Computed values

Formula & Space group & Case & Theory & Remark & Result & measured \\
\hline
Al₂AsGaP₂ & P3m1 & - & HSE03 & - & computed minimum vertical band gap 2.178 eV & - \\
GeSb₂Se₂Te₂ & I4̄m2 & - & PET-OMAD-S (machine-learned potential) & - & mean atomic volume 29 Å^3/atom & - \\
calcium manganite & Pnma & alternating spin-up and spin-down (110) planes & r2SCAN & - & magnetization M 0.0 Bohr magnetons per atom & - \\
cadmium metagermanate & R3̄c & (0001) plane strained biaxially by +2% & PBEsol & - & lowest optical-branch frequency at the BZ center (negative for an imaginary mode) 70.17 1/cm & - \\
BaHf₂O₆Sr & P4/mmm & - & PBE & - & electron band mass 0.49 m_0 & - \\
C₂GeSi & P6̄m2 & (0001) plane strained biaxially by +0.75% & LDA & - & strain energy 3.360 meV/atom; mean in-plane stress σ∥ (positive = tensile) 5.040 GPa & - \\
PbSe₃Sn & R3m & - & rev-vdW-DF2 & - & formation energy -0.4 eV per atom & - \\
BiTeCl & P63mc & +1.5% uniaxial strain along [0001] & rVV10 & - & mean atomic volume 34 Å^3/atom & - \\
Fe2Ni5 & R-3m & -0.75% biaxial strain in the (11-20) plane & EAM (force field) & - & strain energy 1.504 meV/atom; mean in-plane stress σ∥ (positive = tensile) -2.985 GPa & - \\
Rb2Fe3SnF12 & R-3m & - & PBE+U & - & mean atomic volume 18 Å^3/atom & - \\
Ge₃O₈Zr & P2/m & - & LDA & without LO-TO splitting & maximum zone-center phonon frequency (no LO-TO splitting) 819 1/cm & - \\
AlInO₆Sc₂ & R3 & R3-type order, 54% pairs of dissimilar atoms & SevenNet-l3i5 (machine-learned potential) & - & energy per atom referenced to the R3-ordered phase with 46% unlike pairs 1.656 meV/atom & - \\
magnesium pyrophosphate & C2/m & using the Mg₂As₂O₇ cell parameters & r2SCAN & - & computed bandgap 5.6 eV & - \\
CrIn₂NiO₆ & P2₁/c & - & PBE+U & - & largest local spin magnetic moment μ_spin 2.240 Bohr magnetons & - \\
CuPt-ordered GaInSb₂ & - & P = 1 GPa & PET-OMAD-S+D3(BJ) (machine-learned potential) & - & lowest optical-branch frequency at the BZ center (negative for an imaginary mode) 31.94 1/cm & - \\
O₉Pb₃Ti₂Zr & Cmmm & - & HSE06 & - & computed minimum vertical band gap 3.319 eV & - \\
Cd3In2SiO8 & Cm & +1% biaxial strain in the (100) plane & PBE & doubtful: the gap is so narrow that the bands may be inverted & orientationally averaged effective hole mass (harmonic average) 4.366 m_0 & - \\
Ag3Zn3Sn2 & Pmm2 & - & PBE & - & mean atomic volume 19 Å^3/atom & - \\
CoFe₃Ni₅Pt₃ & Pmm2 & - & PBE & doubtful: it includes the strain energy of another functional's geometry & formation energy -0.2 eV per atom & - \\
Sr2MgWO6 & I4/m & - & HSEsol & - & computed minimum vertical band gap 4.301 eV & optical gap = 3.6 eV (at room temperature, from the onset of optical absorption) \\
HfO₈Zr₃ & Amm2 & uniaxial strain ∥ [100]: -3%, transverse dimensions constant & PBE & - & electron band mass 0.88 m_0 & - \\
Au₂Cu₂In₃Sn & Pmm2 & (010) plane strained biaxially by -1% & r2SCAN & - & cell length a 3.673 angstrom; b 4.240 angstrom; c lattice constant 10.04 angstrom; mass density 10.46 g cm⁻³; average nearest-neighbor distance ⟨dNN⟩ 2.690 angstrom; minimum first-shell distance around Cu 2.649 angstrom & - \\
AsIn₄Sb₃ & Amm2 & - & PET-OMAD-S (machine-learned potential) & - & formation energy -0.1 eV per atom & - \\
GeHfSiTe₈Zr & - & nanosheet, uniaxial Δa/a0 = +1%, with a the shortest lattice vector & optB88-vdW & - & valence band maximum below the vacuum level 4.4 eV & - \\